beta-elemental tin (space group I41/amd), +1.2% biaxial strain in the (100) plane by PBEsol → electron-phonon coupling constant λ 0.842, electrons' mean free path at 300 K 8.539 nm [experimental value: unstrained Sn (I41/amd): electron–phonon coupling constant 0.72 (inversion of superconducting tunnelling spectra)]